crystal	space group	system	theory	remark	calculated electronic band gap [eV]	measured
RuIrNi₂Al₄	#166	(112̄0) face, 4.1 Å thick layer	hybrid DFT (HSE06)	-	0.00	-
LaRuIn₄	#51	(001) face, 14.8 Å thick layer	hybrid DFT (HSE06)	-	0.00	-
SrCu₂Se₂	#164	-	hybrid DFT (HSE06)	-	1.66	-
Nb₇S₁₂	#12	freestanding sheet, 1L	r2SCAN+D3(BJ)	-	0.00	-
Pb₆Te₃Se₂S	#25	-	rev-vdW-DF2	-	0.27	-
Y₂PdGe₂	#127	-	DFT (r2SCAN)	-	0.00	-
NpO₂	#225	(110) face, 7.5 Å thick layer	DFT (r2SCAN)	-	0.36	NpO2 (Fm-3m): band gap 2.85 eV (film, 295 K, optical absorption)
Nb₂WCrC₂	#99	(110) face, 11.1 Å thick layer	hybrid DFT (HSE06)	-	0.00	-
In3Ga2As5	C2	(100) surface, 9.4 Å film	DFT (LDA)	doubtful: the cells may differ in a second way, such as a distortion that only some of them made, so their differences needn't come from the stated change	0.71	-
PtAg5	P-62m	-	BEEF-vdW	-	0.00	-
PoSbBr	P3m1	sheet, 2 layers	TASK	doubtful	0.38	-
HfTiZrS3Se3	R3	-	r2SCAN+D3(BJ)	-	0.52	-
YRh₂B₂C	#69	-	hybrid DFT (HSE06)	-	0.00	-
PtBrCl2	C2/c	-	B1WC	-	1.96	-
Y₃PdZn₂	#123	(110) face, 5.0 Å thick layer	r2SCAN+SOC	-	0.00	-
NbVFe₂	#123	-	r2SCAN-L	-	0.00	-
ThCr2Si2-type HoFe2Si2	I4/mmm	-	PBEsol+DMFT	4f levels left out	0.00	-
Ca₆SnGeO₂	#51	-	hybrid DFT (HSE06)	-	0.47	-
Ga3AlN4	R3m	-	hybrid DFT (HSE06)	-	3.44	Ga3AlN4 (alloy, P63mc): band gap 3.95 eV (film, 106 nm, 300 K, spectroscopic ellipsometry)
HBiSe2O6	Cc	sheet, 1 layer	HSEsol+SOC	-	4.27	-
Mg₄HgSeTe₄	#82	-	PBEsol+D3	-	1.84	-
CsLiSe	P21/m	-	TPSS	-	2.25	-
V₈Mo₄Cr	#12	-	hybrid DFT (HSE06)	-	0.00	-
Ni₂PdSi₄	#8	-	hybrid DFT (HSE06)	-	0.00	-